{"formula": "rhombohedral KS2Ti", "sg": "R-3m", "xc": "GGA-PBE", "unit cell dimension a [Å]": 3.659, "unit-cell parameter c [Å]": 21.89, "mass per unit volume [g/cm^3]": 2.966, "⟨dNN⟩ [Å]": 2.666, "smallest first-neighbour distance of sulfur [Å]": 2.519, "maximum first-shell S–neighbour separation r_max [Å]": 2.519}
{"formula": "orthorhombic AsCoHf", "sg": "Pnma", "xc": "GGA-PBE", "unit cell dimension a [Å]": 6.466, "length of lattice vector b [Å]": 3.821, "unit-cell parameter c [Å]": 7.253}
{"formula": "monoclinic Cr2F9LiPb", "sg": "C2/c", "xc": "PBE+U", "unit cell dimension a [Å]": 6.925, "length of lattice vector b [Å]": 13.52, "unit-cell parameter c [Å]": 7.538, "angle between the a and c axes of the conventional cell [degrees]": 90.40}
{"formula": "Ta2O5", "sg": "Cmmm", "case": "-0.5% biaxial strain in the (001) plane", "experiment": "unstrained Ta2O5 (β (orthorhombic)): density = 8.18 g/cm³ (296 K)", "xc": "GGA-PBEsol", "unit cell dimension a [Å]": 3.826, "length of lattice vector b [Å]": 12.95, "unit-cell parameter c [Å]": 3.868, "mass per unit volume [g/cm^3]": 7.657, "⟨dNN⟩ [Å]": 1.930, "smallest first-neighbour distance of tantalum [Å]": 1.894}
{"formula": "Pb3Ti2SnO9", "sg": "P4mm", "case": "-2.4% biaxial strain in the (001) plane", "xc": "r²SCAN", "unit cell dimension a [Å]": 3.866, "unit-cell parameter c [Å]": 13.56, "mass per unit volume [g/cm^3]": 8.029, "⟨dNN⟩ [Å]": 2.029, "smallest first-neighbour distance of titanium [Å]": 1.761, "maximum first-shell Ti–neighbour separation r_max [Å]": 2.610}
{"formula": "orthorhombic barium stannate", "sg": "Imma", "case": "uniaxially strained by -0.8% along [001]", "experiment": "unstrained BaSnO3 (perovskite type, Pm-3m): density = 7.232 g/cm³ (X-ray cell volume)", "xc": "GGA-PBEsol", "unit cell dimension a [Å]": 5.848, "length of lattice vector b [Å]": 8.268, "unit-cell parameter c [Å]": 5.805, "mass per unit volume [g/cm^3]": 7.196, "⟨dNN⟩ [Å]": 2.221, "smallest first-neighbour distance of tin [Å]": 2.060}
{"formula": "monoclinic MoP12V2", "sg": "C2/c", "xc": "GGA-PBE", "unit cell dimension a [Å]": 16.32, "length of lattice vector b [Å]": 5.876, "unit-cell parameter c [Å]": 10.79, "angle between the a and c axes of the conventional cell [degrees]": 115.4}
{"formula": "monoclinic Ge3Ni2Pd2Si", "sg": "Pm", "case": "under biaxial strain of -1.5% in the (001) plane", "xc": "GGA-PBEsol", "unit cell dimension a [Å]": 5.402, "length of lattice vector b [Å]": 3.433, "unit-cell parameter c [Å]": 6.062, "mass per unit volume [g/cm^3]": 8.511, "⟨dNN⟩ [Å]": 2.378, "smallest first-neighbour distance of germanium [Å]": 2.385}
{"formula": "tetragonal GeO3Zr", "sg": "I4/m", "case": "at p = 0.5 GPa", "xc": "rev-vdW-DF2", "unit cell dimension a [Å]": 12.66, "unit-cell parameter c [Å]": 3.890, "mass per unit volume [g/cm^3]": 4.513, "⟨dNN⟩ [Å]": 1.930, "smallest first-neighbour distance of zirconium [Å]": 1.942, "maximum first-shell Zr–neighbour separation r_max [Å]": 2.055}
{"formula": "laurite (ruthenium disulfide)", "case": "uniaxially strained by -3% along [111]", "experiment": "unstrained RuS2 (laurite, pyrite type, Pa-3): density = 6 g/cm³; unstrained RuS2 (pyrite, Pa-3): a = 5.6 Å (298 K, X-ray diffraction)", "xc": "GGA-PBE", "unit cell dimension a [Å]": 5.622, "mass per unit volume [g/cm^3]": 6.180, "⟨dNN⟩ [Å]": 2.247, "smallest first-neighbour distance of ruthenium [Å]": 2.334, "maximum first-shell Ru–neighbour separation r_max [Å]": 2.377, "⟨ε⊥⟩ [%]": 0.856}
{"formula": "InGa2AlO6", "sg": "R3", "xc": "GGA-PBEsol", "unit cell dimension a [Å]": 5.088, "unit-cell parameter c [Å]": 13.48, "mass per unit volume [g/cm^3]": 6.218, "⟨dNN⟩ [Å]": 1.935}
{"formula": "SbGaS3", "sg": "R3c", "case": "at 0.5 GPa", "xc": "GGA-PBEsol", "unit cell dimension a [Å]": 6.627, "unit-cell parameter c [Å]": 16.86, "mass per unit volume [g/cm^3]": 4.471, "average of the 6 shortest interatomic distances from the Sb site [Å]": 2.736}
{"formula": "orthorhombic MoN4Ti4V3", "sg": "Pmm2", "case": "under biaxial strain of -3% in the (010) plane", "xc": "GGA-PBEsol", "unit cell dimension a [Å]": 3.809, "length of lattice vector b [Å]": 4.254, "unit-cell parameter c [Å]": 8.265, "mass per unit volume [g/cm^3]": 6.154, "⟨dNN⟩ [Å]": 1.936, "smallest first-neighbour distance of nitrogen [Å]": 1.913}
{"formula": "Gd2CuO4", "sg": "I4/mmm", "experiment": "a = 3.892, c = 11.878 Å (diffraction)", "xc": "GGA-PBEsol", "unit cell dimension a [Å]": 3.858, "unit-cell parameter c [Å]": 11.78, "mass per unit volume [g/cm^3]": 8.370, "⟨dNN⟩ [Å]": 2.118, "smallest first-neighbour distance of gadolinium [Å]": 2.260, "maximum first-shell Gd–neighbour separation r_max [Å]": 2.260}
{"formula": "orthorhombic Ba2O9SrTi3", "sg": "Amm2", "case": "under biaxial strain of +1.6% in the (001) plane", "xc": "GGA-PBEsol", "unit cell dimension a [Å]": 3.998, "length of lattice vector b [Å]": 5.696, "unit-cell parameter c [Å]": 16.70, "mass per unit volume [g/cm^3]": 5.676, "⟨dNN⟩ [Å]": 2.072, "smallest first-neighbour distance of titanium [Å]": 1.871}
{"formula": "GaAlO3", "sg": "R-3", "case": "-1.2% uniaxial strain along [0001]", "xc": "GGA-PBE", "unit cell dimension a [Å]": 4.946, "unit-cell parameter c [Å]": 13.25, "mass per unit volume [g/cm^3]": 5.135, "⟨dNN⟩ [Å]": 1.898, "smallest first-neighbour distance of gallium [Å]": 1.933, "maximum first-shell Ga–neighbour separation r_max [Å]": 2.122}
{"formula": "trigonal AgAlCu", "sg": "P3m1", "case": "at p = 3 GPa", "xc": "r²SCAN", "unit cell dimension a [Å]": 2.790, "unit-cell parameter c [Å]": 6.412, "mass per unit volume [g/cm^3]": 7.622, "⟨dNN⟩ [Å]": 2.592, "smallest first-neighbour distance of silver [Å]": 2.722, "maximum first-shell Ag–neighbour separation r_max [Å]": 2.790}
{"formula": "monoclinic Br2CdCl2Zn", "sg": "Cm", "case": "under biaxial strain of +1% in the (100) plane", "xc": "r2SCAN+D3(BJ)", "unit cell dimension a [Å]": 12.29, "length of lattice vector b [Å]": 3.811, "unit-cell parameter c [Å]": 6.625, "mass per unit volume [g/cm^3]": 4.475, "⟨dNN⟩ [Å]": 2.559, "smallest first-neighbour distance of zinc [Å]": 2.463}
{"formula": "orthorhombic Co3RuSi8", "sg": "Cmmm", "xc": "GGA-PBEsol", "unit cell dimension a [Å]": 7.577, "length of lattice vector b [Å]": 10.94, "unit-cell parameter c [Å]": 3.782, "mass per unit volume [g/cm^3]": 5.322, "⟨dNN⟩ [Å]": 2.305, "smallest first-neighbour distance of ruthenium [Å]": 2.407}
{"formula": "monoclinic GaNi2O6Os", "sg": "P21/c", "xc": "PBE+U", "unit cell dimension a [Å]": 5.137, "length of lattice vector b [Å]": 5.265, "unit-cell parameter c [Å]": 9.098, "angle between the a and c axes of the conventional cell [degrees]": 123.3}
{"formula": "orthorhombic CMoW", "sg": "Pnc2", "case": "uniaxially strained by +1% along [100]", "xc": "r²SCAN", "unit cell dimension a [Å]": 5.269, "length of lattice vector b [Å]": 4.709, "unit-cell parameter c [Å]": 6.056, "mass per unit volume [g/cm^3]": 12.90, "⟨dNN⟩ [Å]": 2.106, "smallest first-neighbour distance of tungsten [Å]": 2.105}
{"formula": "rhombohedral C2HfW", "sg": "R-3m", "case": "uniaxially strained by -1% along [1-100]", "xc": "GGA-PBE", "unit cell dimension a [Å]": 3.152, "unit-cell parameter c [Å]": 15.64, "mass per unit volume [g/cm^3]": 14.21, "⟨dNN⟩ [Å]": 2.218, "smallest first-neighbour distance of carbon [Å]": 2.199, "maximum first-shell C–neighbour separation r_max [Å]": 2.284}
{"formula": "orthorhombic ordered FeSe0.5Te0.5", "sg": "Pmmn", "xc": "GGA-PBEsol", "unit cell dimension a [Å]": 3.879, "length of lattice vector b [Å]": 4.932, "unit-cell parameter c [Å]": 6.672, "mass per unit volume [g/cm^3]": 8.282, "⟨dNN⟩ [Å]": 2.478, "smallest first-neighbour distance of selenium [Å]": 2.442}
{"formula": "orthorhombic BMnNb", "sg": "Fmmm", "xc": "GGA-PBEsol", "unit cell dimension a [Å]": 4.594, "length of lattice vector b [Å]": 7.416, "unit-cell parameter c [Å]": 7.812, "mass per unit volume [g/cm^3]": 7.918, "⟨dNN⟩ [Å]": 2.288}
{"formula": "orthorhombic O4TiW", "sg": "Cmmm", "case": "under biaxial strain of -1% in the (010) plane", "xc": "GGA-PBE", "unit cell dimension a [Å]": 6.610, "length of lattice vector b [Å]": 6.946, "unit-cell parameter c [Å]": 2.840, "mass per unit volume [g/cm^3]": 7.530, "⟨dNN⟩ [Å]": 1.977, "smallest first-neighbour distance of oxygen [Å]": 1.950}
{"formula": "NaIO2F2", "sg": "Cmcm", "case": "+2.4% biaxial strain in the (010) plane", "experiment": "NaIO2F2 (Cmcm): a = 6.929 Å (on the paper's own axes)", "xc": "GGA-PBEsol", "unit cell dimension a [Å]": 7.250, "length of lattice vector b [Å]": 7.304, "unit-cell parameter c [Å]": 7.340, "mass per unit volume [g/cm^3]": 3.757, "εzz (z normal to the (010) plane) [%]": -0.672}
{"formula": "tetragonal InLa4Si4Sn", "sg": "P4/m", "xc": "GGA-PBE", "unit cell dimension a [Å]": 7.572, "unit-cell parameter c [Å]": 4.453, "mass per unit volume [g/cm^3]": 5.862, "⟨dNN⟩ [Å]": 2.825, "smallest first-neighbour distance of tin [Å]": 3.076, "maximum first-shell Sn–neighbour separation r_max [Å]": 3.076}
{"formula": "RbKPtI6", "sg": "F-43m", "case": "+1.5% uniaxial strain along [111]", "xc": "GGA-PBEsol", "unit cell dimension a [Å]": 11.13, "mass per unit volume [g/cm^3]": 5.206, "⟨dNN⟩ [Å]": 2.946, "smallest first-neighbour distance of potassium [Å]": 3.913, "maximum first-shell K–neighbour separation r_max [Å]": 3.978, "⟨ε⊥⟩ [%]": -0.344}
{"formula": "rhombohedral AlCrO6Zn3", "sg": "R3m", "xc": "PBE+U", "unit cell dimension a [Å]": 3.198, "unit-cell parameter c [Å]": 41.72}
{"formula": "tetragonal Ba2O6TiZr", "sg": "P4/mmm", "case": "uniaxially strained by -0.5% along [001]", "xc": "GGA-PBEsol", "unit cell dimension a [Å]": 4.100, "unit-cell parameter c [Å]": 8.079, "mass per unit volume [g/cm^3]": 6.234, "⟨dNN⟩ [Å]": 2.166, "smallest first-neighbour distance of oxygen [Å]": 1.925, "maximum first-shell O–neighbour separation r_max [Å]": 2.115}
{"formula": "orthorhombic Ag2CuSn", "sg": "Pmm2", "case": "under biaxial strain of +0.8% in the (001) plane", "xc": "GGA-PBEsol", "unit cell dimension a [Å]": 4.632, "length of lattice vector b [Å]": 5.947, "unit-cell parameter c [Å]": 4.913, "mass per unit volume [g/cm^3]": 9.768, "⟨dNN⟩ [Å]": 2.816, "smallest first-neighbour distance of tin [Å]": 2.797}
{"formula": "tetragonal NbO6Sr2Ti", "sg": "P4/mmm", "case": "at p = 12 GPa", "xc": "GGA-PBEsol", "unit cell dimension a [Å]": 5.478, "unit-cell parameter c [Å]": 3.891, "mass per unit volume [g/cm^3]": 5.859, "⟨dNN⟩ [Å]": 2.091}